Simulation summary

strontium lanthanum tin oxide SrLa₂SnO₆ (R3, #146) by PBE0 => calculated electronic band gap 6.02 eV
titanium manganese sulfide TiMn₂S₆ (C2/m, #12), nanosheet, 1 layer by hybrid DFT (HSE06) (remark: doubtful: the k-points may have missed a band edge, or a crossing of bands) => calculated electronic band gap 0.71 eV
intermetallic PtAuCuIn (I-4m2, #119), (100) face, 9.9 Å film by DFT (PBEsol) => calculated electronic band gap 0.00 eV
barium strontium copper oxide BaSrCu₂O₃ (P-1, #2) by r2SCANh => calculated electronic band gap 2.98 eV
NiSr₂O₃Cl (P4/nmm, #129), (100) face, 7.6 Å film by hybrid DFT (HSE06) => calculated electronic band gap 1.14 eV
TiHfAsP (P-3m1, #164), (11-20) face, 5.4 Å film by hybrid DFT (HSE06) => calculated electronic band gap 0.00 eV
intermetallic V₇Rh (I4/mmm, #139), (100) face, 4.2 Å film by hybrid DFT (HSE06) => calculated electronic band gap 0.00 eV
radium oxide (RaO), film with its surfaces parallel to the (11-20) planes, about 12 Å thick by hybrid DFT (HSE06) => calculated electronic band gap 1.83 eV
intermetallic Ni₃CuSn₃ (Cm, #8), (010) face, 10.1 Å film by hybrid DFT (HSE06) => calculated electronic band gap 0.00 eV
RhAuGeSeS₃ (C2/m, #12) by hybrid DFT (HSE06) => calculated electronic band gap 0.99 eV
intermetallic LaAuSn (P6₃mc, #186), (11-20) face, 9.5 Å film by hybrid DFT (HSE06) => calculated electronic band gap 0.00 eV
indium gallium aluminum phosphide InGa₂Al₃P₆ (C2, #5), (100) face, 5.9 Å film by r2SCAN+D4 => calculated electronic band gap 0.85 eV
ZnAgPS₂O₂ (C2, #5) by hybrid DFT (HSE06) => calculated electronic band gap 3.28 eV
intermetallic Y₂PtAl (P4/mmm, #123), (110) face, 10.0 Å film by hybrid DFT (HSE06) => calculated electronic band gap 0.00 eV
MgGeN2 (P21/c) by DFT-LDA => calculated electronic band gap 2.53 eV [experimental value: MgGeN2 (Pna21): band gap = 4.28 eV (film, optical transmittance)]
MgRb₂Cl₂I₂ (I4/mmm, #139), (100) face, 12.7 Å film by HISS+SOC => calculated electronic band gap 4.40 eV
SrSbO2Cl (Cmcm) by hybrid DFT (HSE06) => calculated electronic band gap 4.17 eV
InSbSeTe₂ (R-3m, #166) by HSE06+D3 => calculated electronic band gap 0.67 eV
Ta3CuAu2Zn6 (Cmmm) by DFT (r2SCAN) => calculated electronic band gap 0.00 eV
Ca4Ag2BiSbS8 (C2/m) by PBE0 => calculated electronic band gap 2.54 eV
tungsten titanium oxide WTiO₄ (Pmc2₁, #26), (110) face, 7.2 Å film by HSE12s+SOC => calculated electronic band gap 1.06 eV
TaSeTe (P3m1, #156), nanosheet, 4 layers by HSE06+D3(BJ) => calculated electronic band gap 0.00 eV
AlSiP3 (Pnma) by hybrid DFT (HSE06) => calculated electronic band gap 0.87 eV
ScY₃C₂Se₂ (P3m1, #156), (11-20) face, 7.3 Å film by HISS => calculated electronic band gap 1.98 eV